Computed values

r2SCAN+SOC gives Nb3CAs (Cmcm) a computed band gap of 0.00 eV. DFT-r2SCAN gives Ru₂Hf₂C₃ (C2/m) a density of states within about 0.2 eV of the Fermi level of 0.497 states/eV per atom. HSEsol predicts that CoRuCu10 (Pm) (remark: doubtful) has a largest spin moment on one atom of 2.289 μB. DFT-r2SCAN gives tetragonal SrZrO₃ (I4/mcm) (at a pressure of 6 GPa) a volume of 13.5 Å³ per atom. Experimentally, SrZrO3 (Pnma) at ambient pressure has a volume of 13.79 Å³/atom (diffraction).